DFT results

compound  symmetry  case  expt.  functional  remark  result
CoMnFe$_2$O$_6$  #146  -  -  r2SCAN+U  -  magnetic moment per atom 0.00 μB/atom
Ir3Te8  R-3  -  -  r2SCAN+rVV10  -  magnetic moment per atom 0.00 μB/atom
CsRb2LuF6  P21  -  -  r2SCAN, of the electrons alone, at long wavelengths  -  n 1.442; double refraction 0.005
LuNiP  #109  -  -  r2SCAN meta-GGA  -  E$_f$ -1.28 eV per atom
Y2P  R-3m  -  -  r2SCAN+rVV10  -  E$_f$ -1.19 eV per atom
Y$_2$Au  #62  -  volume 26.05 Å³/atom (293 K, diffraction)  PBEsol, at 300 K with vibrations  -  vibrationally corrected PBEsol equilibrium volume at 300 K 25.67 Å³/atom
Tc$_6$RuRh  #38  -  -  r2SCAN meta-GGA  -  decomposition energy (negative if stable) 28 meV per atom; DOS at E$_F$ 0.91 per eV per atom
ordered K$_{0.7}$Na$_{0.3}$Cl  #65  -  -  PBEsol, of the electrons alone, at long wavelengths  -  n 1.559; double refraction 0.002
ThTe2  Pnma  gap: G0W0, wavelength: 1064, thickness: 500  -  r2SCAN+rVV10 with independent particles and G0W0's gap  -  high-frequency dielectric constant ε$_∞$ in the independent-particle approximation 12.22
InTe  #160  -  -  r2SCAN+rVV10 with independent particles and HSE06's gap  -  high-frequency dielectric constant ε$_∞$ in the independent-particle approximation 8.96; spread in the absorption edge across light polarizations 1.05 eV; theoretical maximum solar cell efficiency for a film 500 nm thick 24.0 %; optical absorption coefficient α at 589 nm 2.53 per μm
InCrO$_3$  #161  -  -  r2SCAN+U  -  mass density 6.48 g cm⁻³; decomposition energy (negative if stable) 43 meV per atom
SiTe  Cmc21  -  -  an independent-particle absorption spectrum (r2SCAN+rVV10, shifted to HSE06's gap)  -  Δn(589 nm) 1.261; refractive index n (λ = 589 nm) 3.26; calculated absorption onset relative to the band gap 0.45 eV
Hg$_2$UO$_4$  #166  -  -  r2SCAN+rVV10  -  E$_f$ -1.98 eV per atom
CsK$_2$BiF$_6$  #47  -  -  HSE06, of the electrons alone, at long wavelengths  -  double refraction 0.048; n 1.500
Ba$_2$OBr$_2$  #72  -  -  r2SCAN meta-GGA  -  magnetic moment per atom 0.00 μB/atom
Pb4B5P5O24  C2  -  -  r2SCAN meta-GGA  without LO-TO splitting  highest optical phonon frequency at Γ 1318 cm⁻¹
Na11Te4F3  I-4m2  -  -  r2SCAN meta-GGA  -  volume 22.1 Å³/atom
Ni$_4$Zn$_3$Ge  #229  -  -  r2SCAN meta-GGA  -  fraction of incident solar radiation absorbed by a flat surface 38 %; plasmonic FOM (−Re ε/Im ε) at 633 nm 0.25; reflectivity at 633 nm 52 %; visible light transmission (VLT) at 10 nm film thickness 37 %; difference in %R between polarizations (λ = 633 nm) 0 points; ratio of the two largest principal plasma energies (smaller/larger) 1
Sr$_3$W$_2$O$_9$  #15  -  -  r2SCAN meta-GGA  -  magnetic moment per atom 0.00 μB/atom
Sr$_2$Ca  #62  -  -  HSE06 hybrid DFT  -  mass density 2.31 g cm⁻³; decomposition energy (negative if stable) 9 meV per atom
SrMgTaN$_3$  #9  -  -  r2SCAN, of the electrons alone, at long wavelengths  -  n 2.219; double refraction 0.071
Na$_2$TiO$_3$  #15  -  -  HSE06 hybrid DFT  -  calculated bandgap energy 5.40 eV
Hf$_6$PbBi  #200  -  -  DFT (PBEsol)  -  volume 21.7 Å³/atom
WI$_4$Br$_2$  #12  -  -  HSE06+D3  -  calculated minimum direct band gap 0.37 eV; mass density 6.29 g cm⁻³
Ba$_7$Ho$_2$Ti$_7$O$_{24}$  #146  -  -  r2SCAN meta-GGA  without LO-TO splitting  highest optical phonon frequency at Γ 805 cm⁻¹
LiBO$_2$  #36  -  LiBO2 (P21/c): formation enthalpy -1032.2 kJ/mol (298.15 K)  HSE06 hybrid DFT  -  E$_f$ -2.42 eV per atom
Li$_2$Ge$_3$ON$_4$  #4  -  -  r2SCAN+rVV10  -  mass density 4.65 g cm⁻³; decomposition energy (negative if stable) 8 meV per atom; cohesive energy 4.59 eV per atom
Na$_2$PdCl$_5$  #12  wavelength: 633, thickness: 10  -  r2SCAN+rVV10  -  minimum plasma frequency over polarization directions 0.06 eV; optical transmission window width above the lowest-energy plasmon 4.73 eV; reflectivity at 633 nm 34 %; plasmonic FOM (−Re ε/Im ε) at 633 nm 0.00; CIELAB lightness 60; a* 2
PdZn$_2$  #62  wavelength: 633, thickness: 10  -  r2SCAN meta-GGA  -  minimum plasma frequency over polarization directions 5.14 eV; ratio of the two largest principal plasma energies (smaller/larger) 0.70; reflectivity at 633 nm 73 %; plasmonic FOM (−Re ε/Im ε) at 633 nm 0.65; CIELAB lightness 88; a* -3
D022 TiAl$_3$  #139  -  -  PET-MAD scaled to r2SCAN, in a cluster expansion on structures that the potential relaxed and DFT didn't  -  DFT-scaled disordering temperature from a machine-learning potential's cluster expansion 3410 K; temperature of complete disorder from a cluster expansion fitted to a machine-learned potential and scaled to DFT 3480 K; antisite fraction at 1000 K (MLIP cluster expansion scaled to DFT) 0.0 %; DFT-scaled ordering energy (ML potential cluster expansion) 208 meV per atom
HfMnB$_4$  #65  -  -  r2SCAN meta-GGA  -  E$_f$ -0.67 eV per atom
GaSe  #187  -  -  rev-vdW-DF2  -  magnetic moment per atom 0.00 μB/atom